First-principles data

At the GGA-PBEsol level, Al2ScInN4 (space group R3m) shows an electron band mass of 0.55 m_e. According to MACE-MPA-0 (machine-learned potential), Mg$_{2}$ZnO$_{3}$ (space group C2/m) (biaxial ε$_{∥}$ = -0.75%, (001) plane) has an energy relative to the unstrained structure of 1.159 meV atom⁻¹ and an average in-plane normal stress (+ tensile, − compressive) of -2.541 GPa. In the lab, BN (F-43m) shows a volume of 5.91 Å³/atom (diffraction). At the GGA-PBEsol level, w-BN (space group P63mc) shows an average volume per atom of 5.9 A^3/atom. According to SevenNet-l3i5 (machine-learned potential), Cu$_{4}$BiAs$_{3}$S$_{4}$ (space group Pm) has a Voigt–Reuss–Hill shear modulus of 16.57 GPa and an aggregate Young's modulus Y (VRH) of 45.22 GPa. According to PET-OMat-S+D3(BJ) (machine-learned potential), YTaBr$_{7}$Cl (space group P1) (+2.4% biaxial (100) strain at constant perpendicular cell length) has an energy relative to the unstrained structure of 2.551 meV atom⁻¹ and an average in-plane normal stress (+ tensile, − compressive) of 0.483 GPa. At the MACE-MPA-0 (machine-learned potential) level, CeIr$_{3}$B$_{2}$ (space group P6/mmm) shows an E$_{f}$ of -0.68 eV atom⁻¹. At the GGA-PBE level, AgCu2Al (space group P3m1) (on the lattice of AgCu2Sn) (remark: doubtful) shows a DOS within ~0.4 eV of E$_{F}$ of 0.279 states/eV per atom. According to rVV10, SnPtS$_{4}$ (space group P$\bar{3}$m1) has a lowest zone-center optical phonon frequency (negative if imaginary) of 30.56 cm^-1. In experiments on unstrained NiSi2 (Fm-3m), the volume is 13.17 Å³/atom (diffraction). According to GGA-PBE, NiSi2 (space group Fm-3m) (-0.75% biaxial strain in the (001) plane) has an average volume per atom of 13.4 A^3/atom. According to GGA-PBEsol, PdFe2 (space group C2/c) has a mean distance d$_{avg}$ of the 12 nearest atoms from the Fe site of 2.615 Å. According to PET-OMat-S (machine-learned potential), CoNi$_{2}$Si$_{6}$ (space group P$\bar{3}$m1) (biaxial ε$_{∥}$ = +1%, (0001) plane) has an energy relative to the unstrained structure of 1.934 meV atom⁻¹ and an average in-plane normal stress (+ tensile, − compressive) of 2.377 GPa. According to HSE, a 2D sheet of SnSSe (under an in-plane biaxial strain of -1.2%) (remark: doubtful) has an E$_{vac}$ − E$_{CBM}$ of 4.74 eV. At the PW91 level, TiCrSb2 (space group P-3m1) (remark: doubtful) shows a calculated electronic band gap of 0.00 eV. When VBO3 (R-3c) is measured, the volume is 8.64 Å³/atom (diffraction). At the GGA-PBEsol level, calcite-type vanadium(III) borate shows an average volume per atom of 8.8 A^3/atom. At the MACE-MPA-0 (machine-learned potential) level, CSi5N8 (space group R-3m) shows an E$_{f}$ of -0.37 eV atom⁻¹. Measurements on CdTe (F-43m) find a highest zone-centre phonon of 141 cm⁻¹ (Raman scattering). At the SevenNet-l3i5 (machine-learned potential) level, hexagonal cadmium(II) telluride (remark: without LO-TO splitting) shows a highest phonon wavenumber at q = 0 (without LO–TO splitting) of 133 cm^-1. At the LDA (VWN) level, EuCd$_{2}$Ag$_{3}$ (space group Cmmm) (remark: doubtful) shows a DOS within ~0.2 eV of E$_{F}$ of 0.814 states/eV per atom and a spin polarisation near the Fermi level of 44.37 %. In experiments on Sr2YFe3O8 (P4/mmm), the volume is 12.52 Å³/atom (diffraction). At the PBE+U level, Sr$_{2}$YFe$_{3}$O$_{8}$ (space group P4/mmm) shows an average volume per atom of 12.8 A^3/atom. At the GLLB-SC level, BaSrZr$_{2}$O$_{6}$ (space group P4/mmm) (biaxial ε$_{∥}$ = +1.2%, (001) plane) shows an electron band mass of 0.61 m_e. According to r²SCAN+D3(BJ), tetragonal plumbous oxide (remark: doubtful) has a harmonic average of the effective mass of holes over crystal directions of 2.425 m_e. At the GGA-PBE level, HfNbN$_{2}$ (space group P3m1) shows an E$_{f}$ of -0.95 eV atom⁻¹. Experiment gives BiTaO4 (Pnna) a volume of 13.72 Å³/atom (diffraction). At the GGA-PBE level, bismuth orthotantalate (space group Cmmm) shows an average volume per atom of 14.5 A^3/atom. At the HSE06@PBE level, Sr$_{2}$ZrHfO$_{6}$ (space group P4/mmm) (external pressure of 8 GPa) shows a calculated electronic band gap of 5.44 eV. In the lab, FeSi (P213) shows a formation enthalpy of -18.38 kcal/mol (298 K). At the PET-OMat-S (machine-learned potential) level, B2 iron monosilicide shows an E$_{f}$ of -0.49 eV atom⁻¹. Experimentally, Y2Cl3 (C2/m) has an optical gap of 1.14 eV (at room temperature, from optical reflectance, on a pressed powder). According to GGA-PBE, diyttrium trichloride (space group C2/m) (+3.6% biaxial (001) strain at constant perpendicular cell length) has a calculated electronic band gap of 0.71 eV. At the HSE06@PBE level, a 2D sheet of SrBi$_{2}$O$_{4}$ (under an in-plane biaxial strain of +1.5%) shows an E$_{vac}$ − E$_{CBM}$ of 1.76 eV. In experiments on GaP (F-43m), the volume is 20.24 Å³/atom (diffraction). At the WC level, hexagonal gallium monophosphide shows an average volume per atom of 20.6 A^3/atom. At the GGA-PBEsol level, a 2D sheet of Li$_{3}$AlGa$_{2}$S$_{6}$ shows an E$_{vac}$ − E$_{CBM}$ of 4.27 eV. According to LDA, Ag3Sn4 (space group I4/mmm) has a DOS within ~0.2 eV of E$_{F}$ of 0.395 states/eV per atom. According to SevenNet-0 (machine-learned potential), Co$_{2}$NiMn (space group I4/mmm) (remark: doubtful: it relaxed to a cell whose proportions differ from the given one's by over 8%) has an average volume per atom of 11.0 A^3/atom. At the SevenNet-0 (machine-learned potential) level, a 2D sheet of Mo$_{3}$S$_{4}$Se$_{2}$ (under an in-plane biaxial strain of +1%) (remark: without LO-TO splitting) shows a highest phonon wavenumber at q = 0 (without LO–TO splitting) of 422 cm^-1. At the LDA level, LaYSc$_{2}$O$_{6}$ (space group R32) shows an electron band mass of 0.84 m_e.